Simulation summary

| Formula | Symmetry | Case | Method | Remark | Result | observed |
|---|---|---|---|---|---|---|
| FeLiS₂ | #12 | - | GGA-PBEsol | - | ⟨dNN⟩ (Fe site, 6-fold coordination) 2.267 Å | - |
| PbSc₂CuO₆ | #187 | - | DFT-LDA | - | net magnetization 0.01 μB per atom | - |
| face-centered cubic Pd | - | - | r²SCAN | - | cell volume per atom 15.0 Å^3/atom | volume 14.71 Å³/atom (diffraction) |
| FeNaF₃ | #63 | spins alternating (001) planes | GGA-PBEsol | - | maximum site-projected spin moment 3.379 μB; energy relative to the ferromagnetically initialized state -19.54 meV per Fe atom | FeNaF3 (Pnma): ordered moment 4.242 μB (for Fe, powder neutron diffraction) |
| Ge₂ZrTiO₈ | #3 | -1.5% biaxial strain in the (001) plane | GGA-PBE | - | electron effective mass m* 1.47 m_0 | - |
| PtSnSe₄ | #164 | -1.5% biaxial strain in the (0001) plane, other dimensions held | r²SCAN | - | density of electronic states g(E) within roughly 0.2 eV on either side of the Fermi level 0.097 states/eV per atom | - |
| ordered PdIn₁.₂₅Ga₀.₇₅ | #215 | - | DFT-LDA | doubtful | density of electronic states g(E) within roughly 0.4 eV on either side of the Fermi level 0.350 states/eV per atom | - |
| ordered In₀.₅Al₀.₅P | #156 | on the lattice of GaAlP2 | GGA-PBE | - | avg. NN distance rNN 2.341 Å; ⟨dNN⟩ (In site, 4-fold coordination) 2.447 Å | - |